{"formula": "K2Te", "sg": "Fm-3m", "case": "+5.4% shear strain between [001] and [110]", "xc": "SCAN", "computed smallest direct gap [eV]": 2.554}
{"formula": "rutile iridium oxide", "case": "-2.25% (001) biaxial strain", "xc": "PET-OMat-S (machine-learned potential)", "volume [Å³ per atom]": 10.6, "expt.": "unstrained IrO2 (P42/mnm): volume = 10.68 Å³/atom (diffraction)"}
{"formula": "indium gallium aluminum antimonide InGa3Al2Sb6", "sg": "P3m1, no. 156", "xc": "SevenNet-0 (machine-learned potential)", "energy of formation [eV per atom]": -0.15}
{"formula": "scandium gallium aluminum sulfide Sc2GaAlS6", "sg": "R3, no. 146", "xc": "DFT-PBEsol", "bulk modulus [GPa]": 86}
{"formula": "S1 Te1 Zn2", "sg": "P-4m2, no. 115", "case": "-0.75% (110) biaxial strain", "xc": "DFT-PBE", "mean electron mass [electron masses]": 0.12}
{"formula": "titanium tin oxide Ti3SnO8", "sg": "C2/m, no. 12", "case": "+2.4% biaxial strain in (001), no Poisson relaxation", "xc": "DFT-PBE", "hole mass (harmonic mean over directions) [m_e]": 2.591}
{"formula": "tantalum hafnium nitride TaHf2N3", "sg": "Cm, no. 8", "xc": "DFT-PBEsol", "density of states within about 0.2 eV of the Fermi level [states/eV per atom]": 0.520}
{"formula": "cadmium mercury telluride Cd3HgTe4", "sg": "Pm, no. 6", "case": "+3% [010] uniaxial strain", "xc": "DFT-PBE", "longest distance from Cd to its first shell of neighbours [Å]": 2.881, "mean transverse strain [%]": -1.004}
{"formula": "sodium lanthanum titanate", "sg": "P4/mmm, no. 123", "xc": "DFT-PBEsol", "volume [Å³ per atom]": 11.6}
{"formula": "rubidium cadmium iodide RbCdI3", "sg": "P6_3mc, no. 186", "xc": "DFT-PBEsol", "volume [Å³ per atom]": 40.6}
{"formula": "HfSiO4", "sg": "P-3m1", "case": "on the lattice of GeSiO4", "xc": "DFT-r2SCAN", "computed smallest direct gap [eV]": 4.206}
{"formula": "La-Tl compound La3Tl", "sg": "Pm-3m, no. 221", "case": "+2.4% biaxial strain in (001), no Poisson relaxation", "xc": "DFT-r2SCAN", "density of states within about 0.2 eV of the Fermi level [states/eV per atom]": 1.367, "mean Fermi velocity [10⁵ m/s]": 2.755, "energy relative to the unstrained cell [meV/atom]": 9.519, "mean in-plane stress, positive in tension [GPa]": 1.889}
{"formula": "mercury zinc sulfide HgZnS2", "sg": "R3m, no. 160", "xc": "DFT-PBEsol", "remark": "without LO-TO splitting", "top optical phonon [cm⁻¹]": 324}
{"formula": "Cs2CdS2O6", "sg": "R-3m", "xc": "SevenNet-0+D3(BJ) (machine-learned potential)", "bulk modulus [GPa]": 31}
{"formula": "Mo1 Se1 Te3 W1", "sg": "P3m1, no. 156", "case": "-3% biaxial strain in (0001), no Poisson relaxation", "xc": "HSE06@PBE", "computed band gap [eV]": 1.00}
{"formula": "rock-salt scandium bismuthide", "sg": "Fm-3m, no. 225", "xc": "DFT-PBEsol", "volume [Å³ per atom]": 26.4}
{"formula": "BaSrZr2O6", "sg": "Amm2", "xc": "rigid-ion Morse (force field)", "remark": "doubtful", "volume [Å³ per atom]": 14.6}
{"formula": "LaYGa2O6", "sg": "I-42m", "xc": "DFT-HSE06", "computed smallest direct gap [eV]": 5.126}
{"formula": "lithium vanadium telluride Li2VTe2", "sg": "P-4m2, no. 115", "xc": "PET-OMat-S (machine-learned potential)", "elastic constant C44 [GPa]": 7.36, "Poisson's ratio (Hill average)": 0.336, "longitudinal speed of sound in a polycrystal [km/s]": 3.016, "transverse speed of sound in a polycrystal [km/s]": 1.498, "elastic Debye temperature [K]": 167.5}
{"formula": "Rh-Hg-Pb compound RhHgPb4", "sg": "I422, no. 97", "case": "+0.75% [100] uniaxial strain", "xc": "DFT-PBEsol", "computed band gap [eV]": 0.00}
{"formula": "PtPdCo2", "sg": "Pmmm", "xc": "EAM (force field)", "volume [Å³ per atom]": 13.0}
{"formula": "cadmium zinc sulfide Cd3ZnS4", "sg": "P-43m, no. 215", "xc": "DFT-PBE", "lowest optical phonon at the zone centre (negative if imaginary) [cm⁻¹]": 55.71}
{"formula": "hexagonal Mg2Ni", "sg": "P6_222, no. 180", "case": "+2.4% (10-10) biaxial strain", "xc": "EAM (force field)", "energy relative to the unstrained cell [meV/atom]": 4.933, "mean in-plane stress, positive in tension [GPa]": 1.662}
{"formula": "Al2 As1 P1", "sg": "P-4m2, no. 115", "xc": "revTPSS", "remark": "doubtful", "mean electron mass [electron masses]": 0.31}